Computed values

[the RPA on the volume (on r2SCAN's orbitals)] NbFeB3 (Cmcm, orthorhombic): equilibrium volume V0 within the random phase approximation (RPA) = 8.81 Å³/atom
[the RPA on the volume (on r2SCAN's orbitals)] ThOs2B2 (Fddd, orthorhombic): equilibrium volume V0 within the random phase approximation (RPA) = 15.08 Å³/atom
[the RPA on the volume (on r2SCAN's orbitals)] ThPt2 (I4/mmm): equilibrium volume V0 within the random phase approximation (RPA) = 20.92 Å³/atom
[the RPA on the volume (on r2SCAN's orbitals)] Li2SO4·H2O (P21, monoclinic): equilibrium volume V0 within the random phase approximation (RPA) = 10.16 Å³/atom [experiment: volume = 10.33 Å³/atom (diffraction)]